Within DFT (PBE), Pt3NiGeSi3 (Pm) (at p = 4 GPa) is found to have an a-axis length of 5.549 Å, a b-axis length of 3.547 Å, a c-axis lattice parameter of 5.955 Å, a density of 11.35 g/cm^3, an average nearest-neighbor distance of 2.385 Å and a min. Ge–1NN distance of 2.432 Å.

Within DFT (PBEsol), K2ClBr (R-3m) ((0001) plane strained biaxially by -3%) is found to have an a-axis length of 4.368 Å, a c-axis lattice parameter of 22.82 Å, a density of 2.556 g/cm^3, an average nearest-neighbor distance of 3.133 Å, a min. K–1NN distance of 3.106 Å and a maximum first-shell K–neighbour separation r_max of 3.213 Å.

Within DFT (PBEsol), BaTiO2S (P4/mmm) (at 7.5 GPa) is found to have an a-axis length of 4.025 Å, a c-axis lattice parameter of 4.643 Å, a density of 5.502 g/cm^3, an average nearest-neighbor distance of 2.241 Å, a min. O–1NN distance of 2.013 Å and a maximum first-shell O–neighbour separation r_max of 2.013 Å.

Tm2Hf2Mn4Si7 (I4/mmm) was studied in DFT (PBE), where its a-axis length equals 13.26 Å and its c-axis lattice parameter equals 5.175 Å.

Sc3GaC (Pm-3m) was studied in DFT (PBE), where its a-axis length equals 4.483 Å, its density equals 3.992 g/cm^3 and its average nearest-neighbor distance equals 2.427 Å. In experiments on Sc3GaC (Pm-3m), a = 4.47 Å (powder).

Within r2SCAN meta-GGA, InAlN2 (Cm) (+2.4% biaxial strain in the (100) plane) is found to have an a-axis length of 12.04 Å, a b-axis length of 3.385 Å, a c-axis lattice parameter of 5.922 Å, a density of 5.329 g/cm^3, an average nearest-neighbor distance of 1.976 Å and a min. In–1NN distance of 2.123 Å.

ZrAl2Sn (Pmm2) (+1% uniaxial strain along [100]) was studied in DFT (PBE), where its a-axis length equals 3.108 Å, its b-axis length equals 5.069 Å, its c-axis lattice parameter equals 5.160 Å, its density equals 5.391 g/cm^3, its maximum first-shell Al–neighbour separation r_max equals 3.110 Å and its average transverse strain equals -0.237 %.

Within DFT-LDA, CoPd3Ni2 (C2/m) (-3% uniaxial strain parallel to [001]) is found to have an a-axis length of 13.55 Å, a b-axis length of 2.669 Å, a c-axis lattice parameter of 4.280 Å, a density of 11.19 g/cm^3, an average nearest-neighbor distance of 2.519 Å and a min. Pd–1NN distance of 2.518 Å.

Within r2SCAN meta-GGA, Au2InGaO4 (C2/m) is found to have an a-axis length of 12.44 Å, a b-axis length of 3.151 Å, a c-axis lattice parameter of 5.495 Å, a density of 9.996 g/cm^3, an average nearest-neighbor distance of 2.039 Å and a conventional-cell β of 97.85 °.

Within DFT (PBE), Ho2Ni3B6 (Cmmm) is found to have an a-axis length of 7.693 Å, a b-axis length of 8.631 Å and a c-axis lattice parameter of 3.461 Å. Experiment gives it a = 7.686, b = 8.668, c = 3.474 Å (single crystal, 300 K, single-crystal X-ray diffraction, on the paper's own axes).

PbSi5C5Sn (P3m1) was studied in rev-vdW-DF2, where its a-axis length equals 3.123 Å, its c-axis lattice parameter equals 19.48 Å, its density equals 5.315 g/cm^3, its average nearest-neighbor distance equals 2.008 Å, its min. Pb–1NN distance equals 2.805 Å and its maximum first-shell Pb–neighbour separation r_max equals 3.123 Å.

Within r2SCAN meta-GGA, MgS (F-43m) (+0.75% uniaxial strain parallel to [111]) is found to have an a-axis length of 5.669 Å, a density of 2.055 g/cm^3, an average nearest-neighbor distance of 2.454 Å, a min. Mg–1NN distance of 2.454 Å, a maximum first-shell Mg–neighbour separation r_max of 2.459 Å and an average transverse strain of -0.203 %. As measured, unstrained MgS (NaCl type, Fm-3m) has a density of 2.66 g/cm³. As measured, unstrained MgS (zincblende, F-43m) has a = 5.62 Å.

SiCO4 (C222_1) was studied in DFT (PBEsol), where its a-axis length equals 6.263 Å, its b-axis length equals 6.265 Å, its c-axis lattice parameter equals 6.237 Å, its density equals 2.825 g/cm^3, its average nearest-neighbor distance equals 1.426 Å and its min. Si–1NN distance equals 1.631 Å.

Fe4Hf4Ge7 (I4/mmm) was studied in DFT (PBE), where its a-axis length equals 13.36 Å and its c-axis lattice parameter equals 5.139 Å.

PbGeCSi (P3m1) (-3.6% biaxial strain in the (0001) plane) was studied in DFT (PBEsol), where its a-axis length equals 3.681 Å, its c-axis lattice parameter equals 12.73 Å, its density equals 7.115 g/cm^3, its average nearest-neighbor distance equals 2.188 Å, its min. C–1NN distance equals 1.868 Å and its maximum first-shell C–neighbour separation r_max equals 2.271 Å.

In3GaTeSe3 (Cm) (+1% uniaxial strain parallel to [001]) was studied in PBE+D3(BJ), where its a-axis length equals 16.84 Å, its b-axis length equals 4.018 Å, its c-axis lattice parameter equals 7.062 Å, its density equals 5.476 g/cm^3, its average nearest-neighbor distance equals 2.627 Å and its min. Ga–1NN distance equals 2.534 Å.